Calculated properties

Hf2MnRh (space group P4/mmm) was studied in r²SCAN, where its E_f equals -0.58 eV atom⁻¹.

Mg3Zn4Te7 (space group Cm, No. 8) was studied in HSE, where its volume equals 31.0 Å³/atom.

Within r²SCAN0, Al2B6N5P3 (space group P3m1) (-2% uniaxial strain along [1-100]) is found to have a calculated band gap of 1.44 eV.

Within optB88-vdW, La2YIn3Te6 (space group C2/m, No. 12) (remark: doubtful) is found to have an electron effective mass of 0.66 m₀.

Within r²SCAN, Ga4BP5 (space group R3m, No. 160) (under 3 GPa pressure) is found to have a calculated minimum vertical band gap of 1.000 eV.

GaS (space group P-3m1, No. 164) was studied in r²SCAN+D3(BJ), where its elastic tensor component C33 equals 41.03 GPa, its elastic tensor component C44 equals 11.42 GPa and its ν_H equals 0.241.

pyrite-type PbO2 (space group Pa-3, No. 205) (biaxially strained by -0.5% in the (001) plane) was studied in WC, where its strain energy per atom equals 0.405 meV per atom and its mean in-plane stress σ_∥ (positive = tensile) equals -0.982 GPa.

Ag3In2 (space group P-3m1, No. 164) was studied in PET-OMat-S (machine-learned potential), where its elastic tensor component C44 equals 21.11 GPa, its ν_H equals 0.396, its speed of sound (longitudinal, polycrystalline) equals 3.185 km s⁻¹, its speed of sound (shear waves, polycrystal) equals 1.320 km s⁻¹ and its elastic-constant Debye temperature T_D equals 159.1 K.

Within r²SCAN, PtGe7SeTe7 (space group Cm) is found to have a volume of 26.0 Å³/atom.

K3SbO4 (space group P-43n, No. 218) was studied in SCAN (remark: doubtful), where its directional harmonic mean hole mass ⟨1/m_h*⟩⁻¹ equals 6.947 m₀.

TaW3Se8 (space group P-6m2, No. 187) was studied in HSE (remark: doubtful: it includes the strain energy of another functional's geometry), where its E_f equals -0.69 eV atom⁻¹.

Within r²SCAN, CuC2N3 (space group Pnma, No. 62) (under biaxial strain of +2% in the (001) plane, other dimensions fixed) (remark: doubtful) is found to have a directional harmonic mean hole mass ⟨1/m_h*⟩⁻¹ of 1.125 m₀.

Pb7Se3Te4 (space group R-3m, No. 166) (-0.8% [0001] uniaxial strain) was studied in r²SCAN, where its volume equals 32.4 Å³/atom.

Mg4Zn2Se5Te (space group P3m1, No. 156) was studied in PET-MAD-S 1.6 (machine-learned potential), where its Voigt–Reuss–Hill shear modulus equals 19.03 GPa, its Hill Young's modulus E_H equals 50.40 GPa, its elastic tensor component C11 equals 74.59 GPa, its elastic tensor component C12 equals 35.12 GPa, its elastic tensor component C13 equals 30.94 GPa and its elastic tensor component C33 equals 88.25 GPa.

Co3IrGe4 (space group C2/m, No. 12) was studied in HSE12s, where its volume equals 13.6 Å³/atom.

Within BLYP, La2Pd (space group Pnma, No. 62) is found to have a density of states within about 0.4 eV of the Fermi energy of 1.117 states/eV per atom.

Within HSE, MgZnC (space group P-43m, No. 215) is found to have a ρ of 4.604 g cm⁻³, an average nearest-neighbor distance of 2.280 Å and a lattice parameter a of 5.274 Å.

CsRb2I3Br6 (space group C2/m) was studied in DFT-LDA (remark: doubtful: it includes the strain energy of another functional's geometry), where its E_f equals -1.27 eV atom⁻¹.

orthorhombic MoB (-1.6% [010] uniaxial strain) was studied in HSE, where its volume equals 10.1 Å³/atom. Measurements on unstrained MoB (I41/amd) find a volume of 10.23 Å³/atom (diffraction).

Within r²SCAN, Pd2Sb (space group Cmc21) is found to have an E_f of -0.45 eV atom⁻¹.

Within OFR2, WRuCu (space group I4mm, No. 107) is found to have an E_f of 0.18 eV atom⁻¹.

Within r²SCAN+SOC, Ba3Zn2Pb2Ge2 (space group Cm, No. 8) is found to have a density of states within about 0.2 eV of the Fermi energy of 0.211 states/eV per atom.

Within GGA-PBEsol, Sc4PdNi3 (space group R-3m, No. 166) (biaxially strained by -3% in the (0001) plane) is found to have a volume of 15.4 Å³/atom.

NbSbTe (space group P4/nmm) (on the lattice of PuSbTe) was studied in PBEsol+SOC, where its density of states within about 0.2 eV of the Fermi energy equals 1.074 states/eV per atom.